First-principles data

BaPtZn (P63/mmc), +1% uniaxial strain along [11-20]
functional: r2SCAN
lattice constant a: 4.424 Å
lattice constant c: 9.169 Å
density: 8.431 g/cm³
mean distance to the nearest neighbour: 2.844 Å
shortest distance from Pt to its first shell of neighbours: 2.562 Å
longest distance from Pt to its first shell of neighbours: 2.567 Å

ScGaAlN3 (I4mm), +4.5% biaxial strain in the (110) plane
functional: HSE06
lattice constant a: 3.072 Å
lattice constant c: 13.18 Å
density: 4.920 g/cm³
mean distance to the nearest neighbour: 2.053 Å
shortest distance from Sc to its first shell of neighbours: 2.091 Å
longest distance from Sc to its first shell of neighbours: 2.303 Å

Rh2O3(II)-type Ga2O3
functional: HSE06
lattice constant a: 7.349 Å
lattice constant b: 4.991 Å
lattice constant c: 5.105 Å
density: 6.648 g/cm³
mean distance to the nearest neighbour: 1.934 Å
shortest distance from O to its first shell of neighbours: 1.929 Å
experiment: Ga2O3 (corundum, R-3c): density 6.44 g/cm³ (calculated from unit cell)

cinnabar (HgS) (P3221)
functional: r²SCAN+D3(BJ)
lattice constant a: 4.184 Å
lattice constant c: 9.556 Å
density: 7.999 g/cm³
mean distance to the nearest neighbour: 2.388 Å
shortest distance from Hg to its first shell of neighbours: 2.388 Å
longest distance from Hg to its first shell of neighbours: 2.388 Å
experiment: a = 4.14, c = 9.49 Å (cinnabar), density 8.1 g/cm³ (cinnabar)

MgCd2ZnSe4 (P-42m)
functional: r2SCAN
lattice constant a: 5.967 Å
lattice constant c: 5.970 Å
density: 4.925 g/cm³
mean distance to the nearest neighbour: 2.531 Å

RhAuCuZn (Pmmm)
functional: PBEsol
lattice constant a: 3.511 Å
lattice constant b: 3.864 Å
lattice constant c: 4.046 Å
density: 12.97 g/cm³
mean distance to the nearest neighbour: 2.611 Å

CsAcSe2 (P63/mmc)
functional: r2SCAN
lattice constant a: 4.621 Å
lattice constant c: 16.84 Å
density: 5.522 g/cm³
mean distance to the nearest neighbour: 3.280 Å
shortest distance from Cs to its first shell of neighbours: 3.690 Å
longest distance from Cs to its first shell of neighbours: 3.690 Å

BaSF (C2/m)
functional: HSE06
lattice constant a: 6.113 Å
lattice constant b: 6.213 Å
lattice constant c: 7.448 Å
density: 4.545 g/cm³
mean distance to the nearest neighbour: 2.465 Å
β of the conventional cell: 103.3 °
experiment: a = 6.101 Å (single crystal, 293 K, single-crystal X-ray diffraction, on the paper's own axes)

Ga2AlAsSb2 (I-4m2), -2% uniaxial strain along [110]
functional: PBEsol
lattice constant a: 5.279 Å
lattice constant c: 9.095 Å
density: 6.356 g/cm³
mean distance to the nearest neighbour: 2.718 Å
shortest distance from Ga to its first shell of neighbours: 2.704 Å
longest distance from Ga to its first shell of neighbours: 2.863 Å

BeAg2SnTe3Se (P1)
functional: r2SCAN
lattice constant a: 6.221 Å
lattice constant b: 6.305 Å
lattice constant c: 7.309 Å
density: 5.801 g/cm³
mean distance to the nearest neighbour: 2.478 Å

Ga3PSb2 (I-4m2), at 0.5 GPa
functional: r2SCAN
lattice constant a: 4.168 Å
lattice constant c: 17.66 Å
density: 5.236 g/cm³
mean distance to the nearest neighbour: 2.525 Å
shortest distance from P to its first shell of neighbours: 2.442 Å
longest distance from P to its first shell of neighbours: 2.442 Å

Hf2ZrGa3Al6 (Fmmm), +0.8% biaxial strain in the (001) plane
functional: r2SCAN
lattice constant a: 5.548 Å
lattice constant b: 9.124 Å
lattice constant c: 16.50 Å
density: 6.515 g/cm³
mean distance to the nearest neighbour: 2.746 Å
shortest distance from Al to its first shell of neighbours: 2.745 Å

CaO2 (Immm), -0.75% biaxial strain in the (100) plane
functional: r2SCAN
lattice constant a: 4.034 Å
lattice constant b: 4.154 Å
lattice constant c: 4.546 Å
density: 3.141 g/cm³
mean distance to the nearest neighbour: 1.800 Å
shortest distance from O to its first shell of neighbours: 1.503 Å
experiment: unstrained CaO2 (I4/mmm): density 3.23 g/cm³

Ta8AlGaGe2 (P422), -2.4% biaxial strain in the (001) plane
functional: r2SCAN
lattice constant a: 6.120 Å
lattice constant c: 5.245 Å
density: 14.28 g/cm³
mean distance to the nearest neighbour: 2.636 Å
shortest distance from Ta to its first shell of neighbours: 2.643 Å
longest distance from Ta to its first shell of neighbours: 3.274 Å

Mg3SSe2 (Immm), at 10 GPa
functional: r2SCAN
lattice constant a: 3.659 Å
lattice constant b: 5.182 Å
lattice constant c: 10.99 Å
density: 4.191 g/cm³
mean distance to the nearest neighbour: 2.559 Å
shortest distance from S to its first shell of neighbours: 2.525 Å

LiZrSe2 (P-3m1), -1.5% uniaxial strain along [0001]
functional: r2SCAN
lattice constant a: 3.753 Å
lattice constant c: 6.567 Å
density: 5.310 g/cm³
mean distance to the nearest neighbour: 2.713 Å
shortest distance from Li to its first shell of neighbours: 2.708 Å
longest distance from Li to its first shell of neighbours: 2.708 Å